With SevenNet-l3i5 (machine-learned potential), we obtain for Ni₅GeAs in P4/mmm, tetragonal a volume of 12.3 Å³ per atom.

With PBEsol, we obtain for InGa3PAs3 in Pmm2 a volume of 23.3 Å³ per atom.

With r²SCAN+D4, we obtain for AgHg₂AlS₄ in I-42m, tetragonal a volume of 23.3 Å³ per atom.

Calculations on Ba2Rh2Zn in R-3m with PBEsol yield a volume of 31.9 Å³ per atom.

Calculations on pyrochlore Lu2V2O7 in Fd-3m (at 12 GPa) with HSE06 yield a volume of 10.5 Å³ per atom.

Calculations on VB₄ in C2/m, monoclinic with PBEsol (remark: doubtful: it relaxed to a cell whose proportions differ from the given one's by over 8%) yield a volume of 7.7 Å³ per atom.

Calculations on CsClF₆ in R-3, rhombohedral with r2SCAN yield a volume of 17.2 Å³ per atom.

With r²SCAN+D3(BJ)-ATM+SOC, we obtain for LaPtIn₃ in I4mm, tetragonal ((001) in-plane biaxial strain of -2%) a volume of 24.2 Å³ per atom.

Calculations on actinium sesquioxide in P-3m1, trigonal with SevenNet-l3i5 (machine-learned potential) yield a volume of 18.5 Å³ per atom. In experiments on it, the volume is 18.16 Å³/atom (diffraction).

With r²SCAN+D3(BJ), we obtain for Sb₂Sc₂Se₃STe₂ in Cm, monoclinic a volume of 27.5 Å³ per atom.

With LDA, we obtain for PdAuIn₂ in P-3m1, trigonal ((0001) in-plane biaxial strain of -3%) a volume of 19.9 Å³ per atom.

With r2SCAN, we obtain for In₂Al₂SbAs₃ in P-4m2, tetragonal (-0.75% uniaxial strain parallel to [001]) a volume of 26.9 Å³ per atom.

Calculations on B2 ruthenium monoaluminide with LDA yield a volume of 12.9 Å³ per atom. When it is measured, the volume is 13.39 Å³/atom (diffraction).

Calculations on orthorhombic lanthanum scandium oxide in Pnma, orthorhombic with LDA yield a volume of 12.8 Å³ per atom. In the lab, LaScO3 (Pnma) shows a volume of 13.31 Å³/atom (diffraction).

Calculations on PtPd₃ in Pmm2, orthorhombic with PET-OMAD-S (machine-learned potential) yield a volume of 14.7 Å³ per atom.

With PBEsol, we obtain for Al₅As₄Sb in R3m, rhombohedral a volume of 24.0 Å³ per atom.

Calculations on layered hexagonal MgMoN₂ with optPBE-vdW yield a volume of 9.9 Å³ per atom. Experimentally, MgMoN2 (P63/mmc) has a volume of 9.68 Å³/atom (298 K, diffraction).

With PBEsol, we obtain for HfVW in P4/nmm a volume of 16.5 Å³ per atom.

With HSE06, we obtain for Sn₂Se₅ in C2/m, monoclinic a volume of 30.8 Å³ per atom.

Calculations on Ag₄Au₂TaNbS₈ in P-4m2, tetragonal ((001) in-plane biaxial strain of -3%) with SevenNet-0+D3(BJ) (machine-learned potential) yield a volume of 25.0 Å³ per atom.

Calculations on RbSiH₂ in C2, monoclinic with PBEsol yield a volume of 23.1 Å³ per atom.

Calculations on Sn4Se3S3 in P2/m with BEEF-vdW yield a volume of 27.2 Å³ per atom.

With optB88-vdW, we obtain for W4SeS3Te4 in Pm a volume of 23.0 Å³ per atom.

Calculations on Ba₄P₂O in Cmce, orthorhombic ((001) in-plane biaxial strain of +0.5%) with HSE06 yield a volume of 31.8 Å³ per atom.